DFT results

crystal; symmetry; system; experimental value; method; remark; result
rock salt NTi; -; -; -; GGA-PBEsol; without LO-TO splitting; highest zone-center phonon frequency 535 cm⁻¹
RuSi₂Ti; #123; -; -; DFT-LDA; -; "density of states within about 0.2 eV of the Fermi level 0.580 states/eV per atom; mean Fermi velocity 4.618 10⁵ m/s"
NbO₄W; #65; (001)-plane biaxial strain: +3%; -; GGA-PBE; -; lowest optical phonon at the zone centre (negative if imaginary) 149.9 cm⁻¹
Mn₄N; #221; -; volume = 11.57 Å³/atom (diffraction); vdW-DF-C09; -; volume 10.1 Å³ per atom
Hf₂SSeSi₂; #99; +1.5% [001] uniaxial strain, lateral dimensions fixed; -; MACE-MPA-0 (machine-learned potential); without LO-TO splitting; highest zone-center phonon frequency 288 cm⁻¹
B₆La; #221; (001)-plane biaxial strain: +1.5%; -; GGA-PBEsol; -; "density of states within about 0.2 eV of the Fermi level 0.132 states/eV per atom; energy relative to the unstrained cell 6.854 meV/atom; mean in-plane stress, positive in tension 7.176 GPa"
Cu2O; Pn-3m; +3% biaxial strain in the (001) plane; unstrained Cu2O (cuprite, Pn-3m): highest zone-centre phonon = 605 cm⁻¹ (single crystal, infrared reflectance with Kramers-Kronig transformation); rigid-ion Morse (force field); without LO-TO splitting; highest zone-center phonon frequency 734 cm⁻¹
YScAl2N4; P2/m; -0.5% biaxial strain in the (001) plane; -; DFT-LDA; -; "longest distance from N to its first shell of neighbours 2.277 Å; strain normal to the (001) plane 0.220 %"